DFT results

When FeB2 (P6/mmm) (on the lattice of TaB2) is calculated with PBEsol, the near-Fermi-level density of states (DOS, window half-width ≈ 0.2 eV) is 0.620 states/eV per atom, the average Fermi velocity is 3.264 10⁵ m/s, the near-E_F spin polarization is -4.60 %, the G_H is 44.47 GPa, the E_Hill is 115.8 GPa and the second-order elastic constant C11 is 321.4 GPa. When SeO2 (Aea2) is calculated with LDA+SOC, the conduction-band effective mass is 1.30 m₀. When MgCoCu2B (P4/mmm) is calculated with PET-OMat-S (machine-learned potential) (remark: without LO-TO splitting), the top zone-centre optical mode is 648 cm^-1. When V2KS2O (P4/mmm) is calculated with r2SCAN, the volume per atom is 18.1 Å³/atom. When CdAu6 (R-3) (cell parameters taken from Au6Ga) is calculated with HSE06, the near-Fermi-level density of states (DOS, window half-width ≈ 0.2 eV) is 0.247 states/eV per atom. When NiMg4STe4 (I-4) is calculated with LAK, the near-Fermi-level density of states (DOS, window half-width ≈ 0.2 eV) is 0.433 states/eV per atom, the near-E_F spin polarization is -100 % and the largest atomic spin magnetic moment is 1.267 μB. When Ga2As2Se3Te3 (P2/m) is calculated with PET-MAD-S 1.6 (machine-learned potential), the volume per atom is 26.2 Å³/atom. We ran optPBE-vdW on C2P4O4Se3 (C2/c) (remark: doubtful) and found that its harmonic mean of the directional hole effective masses is 1.038 m₀. We ran r2SCAN on ScOF (R-3m) and found that its volume per atom is 10.8 Å³/atom. When ScOF (P21/c) is measured, the volume is 11.46 Å³/atom (diffraction). We ran PET-OMAD-S+D3(BJ) (machine-learned potential) on Zn3Be2S5 (R3m) ([0001] axis strained uniaxially by +2.4%) and found that its volume per atom is 16.9 Å³/atom. We ran PBEsol on Y2Co2In (Immm) and found that its near-Fermi-level density of states (DOS, window half-width ≈ 0.2 eV) is 0.785 states/eV per atom, its near-E_F spin polarization is 6.04 % and its largest atomic spin magnetic moment is 0.267 μB. When Mn4FeAl2O (P-3m1) is calculated with PBEsol, the formation energy is -0.28 eV atom⁻¹. We ran HSE06 on orthorhombic Bi2Se3 (Pnma) ([010]–[001] shear strain: +2.25%) and found that its theoretical min. direct gap is 1.513 eV. As measured, unstrained Bi2Se3 (tetradymite type, R-3m) has a band gap of 0.28 eV. We ran r2SCAN on BiPd5 (Cmme) ([100] axis strained uniaxially by +2.25%) and found that its volume per atom is 16.5 Å³/atom. We ran PET-OMat-S (machine-learned potential) on NiPt3 (P4/mmm) and found that its volume per atom is 14.4 Å³/atom. We ran HSE06 on ZrSr2O2Se2 (I4/mmm) (cell parameters taken from Sr2ZrO2S2) and found that its strong-absorption onset (α = 10 μm⁻¹) is 3.478 eV, its reflectance (589 nm) is 17.70 %, its n(589 nm) is 2.452, its absorption index k at 589 nm is 0.000, its n(193 nm) is 2.870 and its absorption index k at 193 nm is 0.986. When Fr2AsOF5 (I4mm) is calculated with HSE06+BSE, the binding energy E_b of the lowest-energy direct exciton is 2.588 eV, the E_X (lowest bright state) is 2.665 eV and the refractive index at 589 nm including excitonic effects is 1.574. When Cr2MnGeS6 (R3) (R3 ordered phase, 25% dissimilar pairs) is calculated with PBEsol, the near-Fermi-level density of states (DOS, window half-width ≈ 0.4 eV) is 0.432 states/eV per atom, the near-E_F spin polarization is -62.32 %, the largest atomic spin magnetic moment is 2.580 μB and the total energy with respect to the R3 configuration with 100% unlike-atom pairs is 0.102 meV/atom. We ran r²SCAN+D3(BJ) on ScHSSe (Cmc21) (+3% biaxial (010) strain at constant perpendicular cell length) (remark: doubtful) and found that its harmonic mean of the directional hole effective masses is 0.772 m₀. When InAgCdMgS4 (Cm) ([001]–[010] shear strain: +1.8%) is calculated with LDA (VWN), the theoretical electronic band gap is 0.28 eV. We ran LDA on cooperite (PtS) (biaxially strained by -1.5% in the (001) plane) and found that its volume per atom is 17.7 Å³/atom. Experimentally, unstrained PtS (P42/mmc) has a volume of 18.36 Å³/atom (diffraction). We ran GW (G0W0 from r²SCAN) on GaSF (P3m1) (under 1 GPa pressure) and found that its theoretical min. direct gap is 5.470 eV. We ran GFN1-xTB (tight binding) on AlGa4InP6 (Pmm2) and found that its lowest optical phonon frequency at Γ (imaginary shown as negative) is 49.94 cm^-1. When D019 Fe3Ge (AFM ↑↑↓↓) is calculated with PBEsol, the largest atomic spin magnetic moment is 1.849 μB and the energy difference E − E(ferromagnetic start) is 55.69 meV per Fe atom. As measured, Fe3Ge (hexagonal kagome, Mn3Sn type, P63/mmc) has an ordered moment of 2 μB (for Fe). When C6H6N2O2Te (P-1) is calculated with r²SCAN+D3(BJ), the theoretical electronic band gap is 2.34 eV. When Ni9Ir2Cr (P4/mmm) is calculated with HSE06 (remark: doubtful), the volume per atom is 12.0 Å³/atom. When Al3Cu2 (P-3m1) is calculated with r2SCAN, the volume per atom is 14.5 Å³/atom. We ran MS0 on Hf2N2Se (P63/mmc) (+1.6% biaxial (0001) strain at constant perpendicular cell length) and found that its theoretical min. direct gap is 2.053 eV. We ran PET-OMat-S (machine-learned potential) on IrPd3 (P63/mmc) (remark: without LO-TO splitting) and found that its top zone-centre optical mode is 222 cm^-1. When Os2BC3 (Fmm2) is calculated with PBEsol, the formation energy is 0.55 eV atom⁻¹. We ran r²SCAN+SOC on Cd2HgSeTe2 (Imm2) and found that its formation energy is -0.33 eV atom⁻¹. When Li6PO5Cl (F-43m) is calculated with r2SCAN, the formation energy is -2.42 eV atom⁻¹.